DFT results

copper thiochromite (CuCr2S4) (I41/amd), +1% (001) biaxial strain | SevenNet-0 (machine-learned potential) | volume 17.2 Å³ per atom [experiment: unstrained CuCr2S4 (Fd-3m): volume = 16.86 Å³/atom (diffraction)]
IGZO (InGaZnO4) (R3m) | r2SCANh | computed smallest direct gap 2.662 eV [experiment: InGaZnO4 (R-3m): band gap = 3.27 eV (powder, optical gap)]
Sr6CSeCl6 (P4/mmm), keeping the Sr6CTeCl6 lattice | HSE06 | computed band gap 0.20 eV
Ca2TeCl2 (P-3m1) | r2SCAN+rVV10 (remark: doubtful) | hole mass (harmonic mean over directions) 0.638 m_e
potassium monoxide (K2O) (P42/mnm) | PBEsol | computed smallest direct gap 0.698 eV
Ir3Co4Rh (P4mm), at p = 4.5 GPa | PBEsol | density of states within about 0.2 eV of the Fermi level 1.251 states/eV per atom | spin polarisation near the Fermi level -13.15 % | largest spin moment on one atom 1.637 μB
LaTaN2O (P3221) | LDA | mean electron mass 0.34 electron masses
PbHgSSe (Cm) | r²SCAN (remark: doubtful: the gap is so narrow that the bands may be inverted) | mean electron mass 0.28 electron masses